DFT results

| Compound | Symmetry | Case | expt. | Theory | Computed smallest direct gap [eV] |
|---|---|---|---|---|---|
| ZrOSe | P4/nmm | fixed ZrOS cell | - | HISS+SOC | 1.107 |
| NbSrNO2 | I4cm | - | NbSrNO2 (alloy, I4/mcm): band gap 1.9 eV (optical absorption edge) | EV93 | 1.748 |